Crystal  Space group  Case  Theory  Remark  Result  lab value
SnBaN₂C₂S₂Cl₂  Pm  -0.8% biaxial strain in the (001) plane  GGA-PBEsol  -  strain energy per atom 0.388 meV per atom; ⟨σ∥⟩ (tension positive) -0.301 GPa  -
FeCo₃  P4/mmm  -  GGA-PBEsol  not the ground state  DOS near EF (about ±0.4 eV) 1.627 states/eV per atom; spin polarization ratio near the Fermi energy -20.68 %; largest local magnetic moment (spin contribution) 2.611 Bohr magnetons  -
tellurium-I  -  +0.8% biaxial strain in the (0001) plane  GGA-PBEsol  doubtful: the gap is so narrow that the bands may be crossed or inverted  calculated lowest direct band-gap energy E_dir 0.031 eV  unstrained Te (P3121): band gap 0.33 eV (0 K)
SbVSe₄  P-6m2  +3% biaxial strain in the (11-20) plane  PBE+D3(BJ)  -  cell volume per atom 23.3 Å³ per atom  -
ZnHgSeTe  R3m  -  Stillinger-Weber (force field)  -  lowest zone-centre optic mode frequency (negative when imaginary) 57.67 1/cm  -
Cu₂WTi  Pmm2  -  GGA-PBE  -  ΔHf 0.22 eV/atom  -
hexagonal delafossite copper scandium oxide  -  -3% biaxial strain in the (0001) plane, other dimensions held  GGA-PBE  -  calculated Eg 2.32 eV  unstrained CuScO2 (phase not stated): band gap 3.5 eV
ZrNbCSi  R3m  -  PET-OMat-S (machine-learned potential)  -  ΔHf -0.58 eV/atom  -
CoAuInBi  Pmn21  +1.5% shear strain between [001] and [010]  r²SCAN  -  average nearest-neighbor distance 2.654 angstrom; shortest Au nearest-neighbour distance 2.736 angstrom; d_max from Au to its first coordination shell 3.491 angstrom  -
Pb4AsTe2Br  P-1  C2/m order  GGA-PBE  -  a 4.526 angstrom; unit cell dimension b 7.918 angstrom; lattice parameter c 8.029 angstrom; volumetric mass density 7.603 g cm⁻³; average nearest-neighbor distance 3.091 angstrom  -
AlIn₂ScO₆  Cm  +0.5% uniaxial strain along [100]  MACE-MPA-0 (machine-learned potential)  -  cell volume per atom 13.1 Å³ per atom  -
alpha-iron(III) fluoride  -  +3% biaxial strain in the (0001) plane  GGA-PBE  -  volumetric mass density 3.149 g cm⁻³; average nearest-neighbor distance 1.952 angstrom  unstrained FeF3 (D0_12, R-3c): density 3.52 g/cm³
lutetium monosulfide  P6₃mc  -  GGA-PBEsol  -  volumetric mass density 6.859 g cm⁻³; average nearest-neighbor distance 2.551 angstrom; a 3.899 angstrom; lattice parameter c 7.614 angstrom; min. NN distance for Lu 2.551 angstrom  -
CdGa2GeN4  I-4  -1.5% biaxial strain in the (001) plane  SevenNet-l3i5 (machine-learned potential)  -  cell volume per atom 12.5 Å³ per atom  -
BiScO₂S  I4mm  -  GGA-PBEsol  -  calculated lowest direct band-gap energy E_dir 2.301 eV  -
EuAl2Si2  P-3m1  -  r²SCAN+rVV10  doubtful  DOS near EF (about ±0.2 eV) 0.537 states/eV per atom; spin polarization ratio near the Fermi energy 76.21 %  -
In₅As₄Sb  I-4m2  -  PBE+D4  -  cell volume per atom 30.0 Å³ per atom  -
NaLiSO4  P63  -  MACE-MPA-0 (machine-learned potential)  without LO-TO splitting  maximum zone-center phonon frequency (no LO-TO splitting) 1151 1/cm  -
Al₅InSb₂As₄  Pmm2  -  SevenNet-l3i5 (machine-learned potential)  -  lowest zone-centre optic mode frequency (negative when imaginary) 38.61 1/cm  -
TiO2-II  Pbcn  -  revPBE  -  cell volume per atom 10.7 Å³ per atom  TiO2 (P42/mnm): volume 10.39 Å³/atom (diffraction)
Li₅PS₄Cl₂  Amm2  -0.5% biaxial strain in the (001) plane  GLLB-SC  -  calculated Eg 4.71 eV  -
GaSc₃O₆  R3  +3% biaxial strain in the (11-20) plane  r²SCAN  -  effective mass of electrons 1.73 mₑ  -
Rh₆B₂Sn₅  P-62m  +1.6% uniaxial strain along [11-20]  SevenNet-l3i5 (machine-learned potential)  -  cell volume per atom 16.8 Å³ per atom  unstrained Rh6B2Sn5 (P-62m): volume 15.92 Å³/atom (diffraction)
NbBiK₂O₆  P4/mmm  -  GGA-PBEsol  -  volumetric mass density 5.778 g cm⁻³; average nearest-neighbor distance 2.176 angstrom; a 4.091 angstrom; lattice parameter c 8.176 angstrom; average distance from the Bi site to its 6 nearest neighbors 2.078 angstrom  -